First-principles data

Compound, Space group, System, Method, Remark, Result, measured
SrGaB₂O₆, "R3̄, no. 148", biaxially strained by +0.5% in the (0001) plane, HSE06, -, volume 11.4 Å^3/atom, -
CaGaH5, F-43m, -, HSE06, -, volume 9.8 Å^3/atom, -
Li₂AgBiBr₆, "R3, no. 146", keeping the Li₂AgBiCl₆ lattice, r²SCAN, -, εs 10.8, -
CsYIn2I5Br, P1, -, r²SCAN, -, heat of formation -1.41 eV/atom, -
SnPtO₄, "P2/m, no. 10", -, PET-OMAD-S (machine-learned potential), without LO-TO splitting, top zone-centre optical mode 740 cm⁻¹, -
2H-tungsten disulfide, "P6₃/mmc, no. 194", -, HSE06, -, calculated band gap 1.60 eV, band gap 1.38 eV
Zr₃As₂O₃, "Cmcm, no. 63", -, LDA, doubtful: it includes the strain energy of another functional's geometry, heat of formation -2.19 eV/atom, -
YGaO3, R32, -, r²SCAN, -, crystal density 5.703 g/cm^3; avg. NN distance rNN 2.062 angstrom; length of lattice vector a 5.409 angstrom; lattice parameter c 14.25 angstrom; avg. NN distance at the Y site (6 neighbors) 2.269 angstrom, -
AuSn₂, "R3̄m, no. 166", -, HSE06, doubtful; without LO-TO splitting, top zone-centre optical mode 103 cm⁻¹, -
MgTiCu2, Fm-3m, -, PET-OMAD-S (machine-learned potential), -, aggregate compressional wave velocity VP 5.524 km/s; polycrystalline shear wave velocity 3.013 km/s; Debye temperature derived from elastic moduli 413.7 K, -
LuLiSSe, "R3̄m, no. 166", -, PBEsol, -, hole effective mass (harmonic mean over directions) 0.575 m_0; modulus of rigidity (Hill average) 19.00 GPa; Young's modulus (Voigt–Reuss–Hill average) 51.33 GPa; elastic constant C11 77.78 GPa; elastic constant C12 51.17 GPa, -
RhCu₅, "P4/mmm, no. 123", -, BLYP, -, electronic DOS in a window of about ±0.2 eV centered on the Fermi energy 0.648 states/eV per atom, -